VMo₄ in No. 12 | rMS-RPBEl | density of states within about 0.2 eV of the Fermi level 0.517 states/eV per atom
Ga5Ge in Cmmm | DFT (LDA) | density of states within about 0.2 eV of the Fermi level 0.361 states/eV per atom
beta-AgI in P63mc | optB88-vdW | volume 36.4 Å³ per atom [experiment: volume = 34.03 Å³/atom (diffraction)]
CrWN₂ in No. 160, (11-20) surface, film 4.3 angstroms in thickness | DFT-HSE06 (remark: not the ground state) | density of states within about 0.2 eV of the Fermi level 0.287 states/eV per atom | spin polarisation near the Fermi level 51.27 % | largest spin moment on one atom 3.139 μB
La3ScPd12 in P4/mmm | r2SCAN+SOC | density of states within about 0.4 eV of the Fermi level 0.355 states/eV per atom
Ti₂Au₂Al₃Ga in No. 69 | DFT-PBEsol | volume 15.6 Å³ per atom
AgSbS₂ in No. 62 | DFT-PBEsol | hole mass (harmonic mean over directions) 1.677 m_e | shear modulus (Hill average) 15.08 GPa | Young's modulus (Hill average) 40.53 GPa | Poisson's ratio (Hill average) 0.344 | longitudinal speed of sound in a polycrystal 3.429 km/s
In₄P₃As in No. 25, Ge(As), 1 in every 4 substituted | r2SCAN+SOC | substitution energy 1.59 eV